DFT results

- CsLiMgO<sub>2</sub> (C2/m, No. 12): HISS (remark: without LO-TO splitting) highest zone-center phonon 588 cm-1
- GaAl3AsSb3 (P3m1), -1.2% uniaxial strain along [0001]: PET-OMAD-S (machine-learned potential) (remark: without LO-TO splitting) highest zone-center phonon 346 cm-1
- Hf<sub>5</sub>Cr (Cmmm, No. 65): DFT-PBEsol (remark: without LO-TO splitting) highest zone-center phonon 225 cm-1
- Ag<sub>2</sub>HgSiSe<sub>4</sub> (Pmn2<sub>1</sub>, No. 31), on the lattice of Ag2HgSiS4: DFT-PBEsol (remark: without LO-TO splitting) highest zone-center phonon 468 cm-1
- Zr<sub>2</sub>NbC<sub>2</sub>N (P-3m1, No. 164): PET-OMAD-S (machine-learned potential) (remark: without LO-TO splitting) highest zone-center phonon 626 cm-1
- Sn<sub>2</sub>P<sub>2</sub>Te<sub>5</sub> (P-3m1, No. 164): r²SCAN+rVV10 (remark: without LO-TO splitting) highest zone-center phonon 251 cm-1
- Sc6Al2O (Fm-3m): HSE03 (remark: without LO-TO splitting) highest zone-center phonon 423 cm-1
- ScO2 (P-1), +3% uniaxial strain along [001]: DFT-PBEsol (remark: without LO-TO splitting) highest zone-center phonon 1048 cm-1
- InGe<sub>2</sub>Te<sub>3</sub> (P-3m1, No. 164): DFT (LDA) (remark: without LO-TO splitting) highest zone-center phonon 163 cm-1
- BaSrCu<sub>2</sub>Si<sub>2</sub> (P-3m1, No. 164): MACE-MPA-0 (machine-learned potential) (remark: without LO-TO splitting) highest zone-center phonon 212 cm-1
- ε-InSe (P-6m2), +3.38% shear strain between [1-100] and [0001]: HSE06+D3 (remark: without LO-TO splitting) highest zone-center phonon 230 cm-1 [measured: unstrained InSe (P-6m2): highest zone-centre phonon 226 cm⁻¹ (Raman scattering)]
- La<sub>3</sub>Ga<sub>2</sub> (I4/mmm, No. 139), -3% biaxial strain in the (001) plane: HSEsol (remark: doubtful: it relaxed to a cell whose proportions differ from the given one's by over 8%; without LO-TO splitting) highest zone-center phonon 130 cm-1
- CdZn<sub>5</sub>S<sub>4</sub>Se<sub>2</sub> (P3m1, No. 156), at 2 GPa: DFT-PBEsol (remark: without LO-TO splitting) highest zone-center phonon 350 cm-1
- PdCu<sub>4</sub>Sb (F-43m, No. 216), +3.38% shear strain between [001] and [110]: DFT (r2SCAN) (remark: without LO-TO splitting) highest zone-center phonon 328 cm-1
- Sr<sub>2</sub>AuSb (Amm2, No. 38): DFT-PBEsol (remark: without LO-TO splitting) highest zone-center phonon 138 cm-1
- NbInSn (Cmcm, No. 63), on the lattice of ZrInSn: DFT (r2SCAN) (remark: without LO-TO splitting) highest zone-center phonon 177 cm-1